Calculated properties

When hexagonal YGaO₃ (P6₃cm) is calculated with r²SCAN+rVV10, the ρ is 5.63 g/cm^3, the energy above the convex hull of competing phases is 39 meV atom⁻¹ and the E_coh per atom is 6.24 eV/atom.
When hexagonal tungsten(VI) oxide (WO₃) (P6₃) is calculated with r2SCAN, the cell volume per atom is 15 Å^3/atom. Measurements on WO3 (P21/c) find a volume of 13.24 Å³/atom (diffraction).
We ran HSE06 on K2GeSi10 (Ama2) and found that its cell volume per atom is 21 Å^3/atom.
When LiBiSe2 (P-3m1) is calculated with r²SCAN+rVV10, the bulk modulus K is 41 GPa.
We ran PBEsol on MoOsB2 (Imm2) and found that its magnetic moment per atom is 0.0 Bohr magnetons per atom.
When tetragonal Ca1 Mg4 Se5 (I4/m) is calculated with r2SCAN, the cell volume per atom is 22 Å^3/atom.
When the (901) facet of orthorhombic silicon carbide (SiC) (Pnnm) is calculated with r2SCAN, the surface energy σ is 2.8 J/m^2. In the lab, SiC (hexagonal, P63mc) shows a mean surface energy of 3 J/m².
When Cs2MgGeTe2S2 (P-421m) is calculated with HSEsol, the formation enthalpy is -1.0 eV/atom.
When monoclinic Ca3 Mn1 N3 (C2/m) is calculated with r2SCAN, the cell volume per atom is 18 Å^3/atom.
When Al3TaN4 (P63/mmc) is calculated with r2SCAN, the ρ is 7.47 g/cm^3, the energy above the convex hull of competing phases is 141 meV atom⁻¹ and the E_coh per atom is 6.16 eV/atom.
We ran r2SCAN on monoclinic gallium sesquisulfide (Cc) and found that its r2SCAN electronic dielectric constant is 5.45. When Ga2S3 (γ, F-43m) is measured, the electronic permittivity is 5.8 (298 K, infrared reflectivity).
We ran PBEsol on the (001) facet of tetragonal Ge1 Ta1 W2 (P4/nmm) and found that its work function is 4.4 eV.
When the (331) facet of cubic Al1 Lu2 Ni1 (Fm3̄m) is calculated with r2SCAN, the surface energy σ is 1.3 J/m^2.
We ran RPBE on the (011̄2) facet of trigonal O9 Ti4 V2 (P3̄c1) and found that its DFT-RPBE adsorption energy E_ads of H is 0.28 eV.
We ran r2SCAN on Ba3Ir2Ga3 (Cmcm) and found that its cell volume per atom is 27 Å^3/atom.
When orthorhombic zinc sulphide (ZnS) (Cmcm) is calculated with rev-vdW-DF2, the cell volume per atom is 23 Å^3/atom. Experiment gives ZnS (P63mc) a volume of 19.81 Å³/atom (diffraction).
When orthorhombic barium nitridoborate (Ba₃B₂N₄) (P2₁2₁2₁) is calculated with r2SCAN, the ρ is 4.66 g/cm^3, the energy above the convex hull of competing phases is -135 meV atom⁻¹ and the E_coh per atom is 5.41 eV/atom.
We ran r²SCAN+D4 on hexagonal yttrium dichloride (YCl₂) (P6₃/mmc) and found that its shear modulus of elasticity is 14 GPa and its E-modulus is 35 GPa.
We ran HSE06, as a correction to r²SCAN+rVV10 on the (0001) facet of trigonal Ca1 Cs1 Si1 Te3 (P3̄1m) and found that its ionisation potential at the HSE06 level is 2.78 eV and its EA (HSE06, most stable surface) is 0.10 eV.
When the (112) facet of tetragonal Hg1 In2 S6 Sn1 (I4₁/amd) is calculated with r²SCAN+rVV10, the surface energy σ is 0.5 J/m^2.
We ran r²SCAN+U on monoclinic caesium chromate (Cs₂CrO₄) (C2/m) and found that its bulk modulus K is 23 GPa.
When the (100) facet of tetragonal Mg2 Sn7 Te10 (P4/mmm) is calculated with r²SCAN+rVV10, the surface energy σ is 0.3 J/m^2.
When monoclinic B1 C1 N1 (Cc) is calculated with r2SCAN, the cell volume per atom is 9 Å^3/atom.
When triclinic Ge8 O47 Te1 Ti16 (P1) is calculated with HSE06, the cell volume per atom is 20 Å^3/atom.
We ran HSE06 on rhombohedral Ag2 Be3 O4 (R3̄m) and found that its calculated minimum direct band gap is 2.72 eV and its calculated electronic band gap Eg with SOC included is 2.71 eV.
We ran r2SCAN on the (100) facet of cubic S15 Zn16 (I4̄3m) and found that its surface energy σ is 0.9 J/m^2.
When tetragonal BTO (P4mm) is calculated with a search for surface states (r²SCAN), the calculated extent of unoccupied surface states into the band gap is 0.00 eV, the calculated extent of occupied surface states into the band gap is 0.00 eV and the calculated total in-gap energy width of surface states is 0.00 eV.
We ran r2SCAN on monoclinic Ba1 Cs2 O4 Si1 (C2/m) and found that its formation enthalpy is -2.6 eV/atom.
When orthorhombic Ca1 O4 Ru1 (Pbcn) is calculated with r²SCAN+rVV10, the bulk modulus K is 95 GPa.
We ran r2SCAN on tetragonal La1 Pd5 Te2 (I4/mmm) and found that its formation enthalpy is -0.4 eV/atom.
When trigonal K1 Mn3 Sb4 (P3̄m1) is calculated with r2SCAN, the formation enthalpy is -0.3 eV/atom.
When rhombohedral Hf1 O8 Sn6 (R3̄) is calculated with r2SCAN, the bulk modulus K is 35 GPa.